Ti2Pt2GeSi (space group P-4m2), +1.5% biaxial strain in the (001) plane by DFT (PBEsol) => lattice constant a 4.218 Å, lattice constant c 5.780 Å, density 9.475 g/cm³, mean distance to the nearest neighbour 2.549 Å, shortest distance from Pt to its first shell of neighbours 2.534 Å, longest distance from Pt to its first shell of neighbours 2.579 Å
Zr₂SSe₃, free-standing 2D crystal by DFT (r2SCAN) => theoretical smallest direct gap 0.924 eV
PbBi (space group No. 123) by SevenNet-0 (machine-learned potential) => volume 32.0 Å³ per atom
cubic hafnium vanadate (space group No. 205), (111) in-plane biaxial strain of +1.6% by DFT (PBEsol) => volume 17.7 Å³ per atom [experiment: unstrained HfV2O7 (Pa-3): volume 16.77 Å³/atom (diffraction)]